W2Mo2SeTe7 (space group P3m1, No. 156), biaxially strained by -3% in the (0001) plane | rev-vdW-DF2 | lattice constant a 3.399 Å | lattice constant c 28.36 Å | density 8.963 g/cm³ | mean distance to the nearest neighbour 2.687 Å | shortest distance from Mo to its first shell of neighbours 2.709 Å | longest distance from Mo to its first shell of neighbours 2.711 Å
MgTi4O8 (space group R-3m, No. 166), biaxially strained by +1% in the (0001) plane | GGA-PBEsol | lattice constant a 6.014 Å | lattice constant c 13.97 Å | density 3.912 g/cm³ | mean distance to the nearest neighbour 2.003 Å | shortest distance from Mg to its first shell of neighbours 2.153 Å | longest distance from Mg to its first shell of neighbours 2.153 Å
simple cubic Sb, at a pressure of 1.5 GPa | GGA-PBE | lattice constant a 3.081 Å | density 6.912 g/cm³ | mean distance to the nearest neighbour 3.081 Å | shortest distance from Sb to its first shell of neighbours 3.081 Å | longest distance from Sb to its first shell of neighbours 3.081 Å | change in volume -2.469 %; vs lab value: Sb (Pm-3m) at ambient pressure: a = 3.16 Å (diffraction); Sb (hex, R-3m) at ambient pressure: density 6.697 g/cm³
NbAg (space group Cmmm) | GGA-PBEsol (remark: doubtful) | lattice constant a 3.308 Å | lattice constant b 4.271 Å | lattice constant c 4.786 Å
Cd6SSe5 (space group R3) | r²SCAN | lattice constant a 7.465 Å | lattice constant c 21.07 Å | density 5.395 g/cm³ | mean distance to the nearest neighbour 2.610 Å
La2AlInGeSi (space group Imm2, No. 44) | GGA-PBEsol | lattice constant a 4.307 Å | lattice constant b 4.398 Å | lattice constant c 15.04 Å | density 6.066 g/cm³ | mean distance to the nearest neighbour 2.723 Å | shortest distance from Al to its first shell of neighbours 2.435 Å
AuSbPBr (space group P3m1, No. 156) | PBE+D3(BJ) | lattice constant a 3.639 Å | lattice constant c 17.68 Å | density 7.037 g/cm³ | mean distance to the nearest neighbour 2.499 Å | longest distance from Au to its first shell of neighbours 2.627 Å
NdCr4P4 (space group P42/nmc) | GGA-PBE | lattice constant a 5.758 Å | lattice constant c 7.633 Å
GeSiN2O (space group Cc, No. 9) | GGA-PBE | lattice constant a 9.210 Å | lattice constant b 5.685 Å | lattice constant c 5.030 Å | density 3.650 g/cm³ | mean distance to the nearest neighbour 1.707 Å | β of the conventional cell 90.70 °
Ru3Ni (space group Pmmm, No. 47), at a pressure of 5 GPa | GGA-PBEsol | lattice constant a 2.628 Å | lattice constant b 3.686 Å | lattice constant c 5.157 Å | density 12.03 g/cm³ | mean distance to the nearest neighbour 2.538 Å | shortest distance from Ru to its first shell of neighbours 2.498 Å
HfPtS4 (space group P2/m, No. 10), biaxially strained by +2% in the (100) plane | PBE+D3(BJ) | lattice constant a 5.521 Å | lattice constant b 3.668 Å | lattice constant c 6.001 Å | density 6.862 g/cm³ | mean distance to the nearest neighbour 2.454 Å | shortest distance from S to its first shell of neighbours 2.429 Å
Ga2InN3 (space group R3, No. 146), +1.6% axial strain in the [0001] direction | r²SCAN | lattice constant a 5.712 Å | lattice constant c 16.41 Å | density 6.367 g/cm³ | mean distance to the nearest neighbour 1.985 Å | shortest distance from Ga to its first shell of neighbours 1.927 Å | longest distance from Ga to its first shell of neighbours 2.051 Å
Si5Ge4Sn (space group R3m, No. 160) | GGA-PBE | lattice constant a 4.018 Å | lattice constant c 49.48 Å | density 3.957 g/cm³ | mean distance to the nearest neighbour 2.430 Å | shortest distance from Si to its first shell of neighbours 2.368 Å | longest distance from Si to its first shell of neighbours 2.448 Å
Ge2Si (space group Imm2, No. 44), at a pressure of 4 GPa | GGA-PBEsol | lattice constant a 3.892 Å | lattice constant b 11.65 Å | lattice constant c 5.486 Å | density 4.627 g/cm³ | mean distance to the nearest neighbour 2.368 Å
Hf2SSe3 (space group P3m1, No. 156) | PBE+D3(BJ) | lattice constant a 3.692 Å | lattice constant c 12.02 Å | density 7.329 g/cm³ | mean distance to the nearest neighbour 2.626 Å | shortest distance from Hf to its first shell of neighbours 2.545 Å | longest distance from Hf to its first shell of neighbours 2.678 Å
Pb3CdTaP4 (space group P-43m), at 8 GPa | GGA-PBEsol | lattice constant a 6.053 Å | density 7.777 g/cm³ | mean distance to the nearest neighbour 2.522 Å | mean distance from the Cd site to its 10 nearest neighbours 2.990 Å
AgTaO3 (space group R-3c), -0.75% uniaxial strain along [0001] | GGA-PBEsol | lattice constant a 5.493 Å | lattice constant c 13.72 Å | density 9.362 g/cm³ | mean distance to the nearest neighbour 2.066 Å | shortest distance from Ta to its first shell of neighbours 1.991 Å | longest distance from Ta to its first shell of neighbours 1.991 Å; vs lab value: unstrained AgTaO3 (perovskite type): density 9.244 g/cm³ (X-ray cell volume)
In2AlAsSb2 (space group P3m1) | GGA-PBEsol | lattice constant a 4.413 Å | lattice constant c 10.88 Å | density 5.205 g/cm³ | mean distance to the nearest neighbour 2.681 Å | shortest distance from As to its first shell of neighbours 2.624 Å | longest distance from As to its first shell of neighbours 2.648 Å
MgGa2SiO6 (space group P-6m2, No. 187), at a pressure of 3 GPa | GGA-PBE | lattice constant a 3.176 Å | lattice constant c 11.68 Å | density 4.687 g/cm³ | mean distance to the nearest neighbour 1.828 Å | shortest distance from Ga to its first shell of neighbours 1.938 Å | longest distance from Ga to its first shell of neighbours 1.938 Å
bcc Fe (space group Im-3m, No. 229) | GGA-PBEsol | lattice constant a 2.794 Å | density 8.503 g/cm³ | mean distance to the nearest neighbour 2.420 Å; vs lab value: a = 2.94 Å (δ, bcc, phase stable above 1400 C), density 7.84 g/cm³ (Fe I)
Rb5CuSe3 (space group P-62m, No. 189) | GGA-PBE | lattice constant a 9.105 Å | lattice constant c 5.189 Å | density 3.244 g/cm³ | mean distance to the nearest neighbour 3.003 Å | shortest distance from Rb to its first shell of neighbours 3.368 Å | longest distance from Rb to its first shell of neighbours 3.535 Å
NaLi2F3 (space group I4/mmm), -2% uniaxial strain along [001] | GGA-PBE | lattice constant a 3.113 Å | lattice constant c 12.50 Å | density 2.574 g/cm³ | mean distance to the nearest neighbour 1.990 Å | shortest distance from Na to its first shell of neighbours 2.200 Å | longest distance from Na to its first shell of neighbours 2.201 Å
NaAlNBr (space group R3m, No. 160), at a pressure of 1 GPa | GGA-PBEsol | lattice constant a 3.813 Å | lattice constant c 21.02 Å | density 2.708 g/cm³ | mean distance to the nearest neighbour 2.094 Å | shortest distance from N to its first shell of neighbours 1.691 Å | longest distance from N to its first shell of neighbours 1.691 Å
monoclinic NaOH, -0.8% axial strain in the [001] direction | GGA-PBE | lattice constant a 3.438 Å | lattice constant b 3.423 Å | lattice constant c 5.918 Å | density 1.987 g/cm³ | mean distance to the nearest neighbour 1.425 Å | shortest distance from O to its first shell of neighbours 0.973 Å; vs lab value: unstrained NaOH (Cmcm): density 2.03 g/cm³
PtNiGeSi (space group Pm, No. 6) | GGA-PBE | lattice constant a 5.477 Å | lattice constant b 3.554 Å | lattice constant c 5.998 Å | density 10.08 g/cm³ | mean distance to the nearest neighbour 2.385 Å | β of the conventional cell 90.25 °
YScIn2N4 (space group Pm, No. 6) | r²SCAN | lattice constant a 5.731 Å | lattice constant b 3.339 Å | lattice constant c 10.92 Å | density 6.763 g/cm³ | mean distance to the nearest neighbour 2.315 Å | β of the conventional cell 99.60 °
AlB3N2P2 (space group P3m1, No. 156) | r2SCAN+rVV10 | lattice constant a 2.580 Å | lattice constant c 16.01 Å | density 2.688 g/cm³ | mean distance to the nearest neighbour 1.837 Å
Ti2TaNbB8 (space group Pmmm, No. 47), biaxially strained by -1.5% in the (100) plane | GGA-PBEsol | lattice constant a 3.075 Å | lattice constant b 5.217 Å | lattice constant c 6.363 Å | density 7.418 g/cm³ | mean distance to the nearest neighbour 1.946 Å | shortest distance from Nb to its first shell of neighbours 2.393 Å
ZrSnTe4, sheet, +1.6% uniaxial strain along a shortest lattice vector | LDA | lattice constant a 3.943 Å | lattice constant b 7.060 Å | mean distance to the nearest neighbour 2.878 Å | height between the outermost atoms 3.530 Å | shortest distance from Zr to its first shell of neighbours 2.867 Å | longest distance from Zr to its first shell of neighbours 2.870 Å
CdCo2O3 (space group P21/m) | PBE+U | lattice constant a 3.489 Å | lattice constant b 10.32 Å | lattice constant c 5.087 Å | β of the conventional cell 90.10 °
MgCd2S3 (space group P6_3mc, No. 186), at a pressure of 3 GPa | r²SCAN | lattice constant a 4.054 Å | lattice constant c 19.75 Å | density 4.080 g/cm³ | mean distance to the nearest neighbour 2.460 Å | shortest distance from S to its first shell of neighbours 2.411 Å | longest distance from S to its first shell of neighbours 2.515 Å
YTaO4 (space group P-4m2, No. 115), at a pressure of 2.5 GPa | GGA-PBEsol | lattice constant a 3.544 Å | lattice constant c 5.301 Å | density 8.324 g/cm³ | mean distance to the nearest neighbour 2.096 Å | mean distance from the Y site to its 4 nearest neighbours 2.169 Å; vs lab value: YTaO4 (phase not stated) at ambient pressure: density 7.5 g/cm³ (Nb-activated phosphor)